1. SrTiO3 in P6_3/mmc: B3LYP theoretical energy gap 3.54 eV [lab value: SrTiO3 (Pm-3m): band gap 3.2 eV (298 K)]
2. GeSi5N8 in R-3m, +2.4% biaxial strain in the (0001) plane: HSE06@PBE theoretical energy gap 3.20 eV
3. NbRu2Al in P4/mmm, uniaxially strained by +1.2% along [100]: PBEsol theoretical energy gap 0.00 eV
4. PbSb2O6 in R3: HSE06 theoretical energy gap 2.00 eV [lab value: PbSb2O6 (P-31m): optical gap 3.54 eV (taking the edge as indirect, at an unstated temperature, by diffuse reflectance, on a powder)]
5. Zr3V2N5 in Immm: PBEsol theoretical energy gap 0.00 eV
6. Ti3B2Si in P6_3/mmc: r2SCAN theoretical energy gap 0.00 eV
7. MgZnO2 in Pmn2_1: LDA theoretical energy gap 2.04 eV [lab value: Mg0.5Zn0.5O (alloy): band gap 4.5 eV (film, metastable solid solution)]
8. CdZnS2 in Pm, under biaxial strain of +0.75% in the (001) plane: HSE06@PBE theoretical energy gap 2.40 eV
9. PbCaSn2O6 in P4/mmm: HSE06@PBE theoretical energy gap 3.39 eV
10. Ge3Si3N8 in Cc, under biaxial strain of +1% in the (001) plane: HSE06@PBE theoretical energy gap 4.56 eV
11. SnReSe4 in P-6m2, +1.6% biaxial (0001) strain at constant perpendicular cell length: PBE theoretical energy gap 0.00 eV
12. TaW3Mo2 in Amm2, [100], [001] shear strain component = +2.25%: AM05 theoretical energy gap 0.00 eV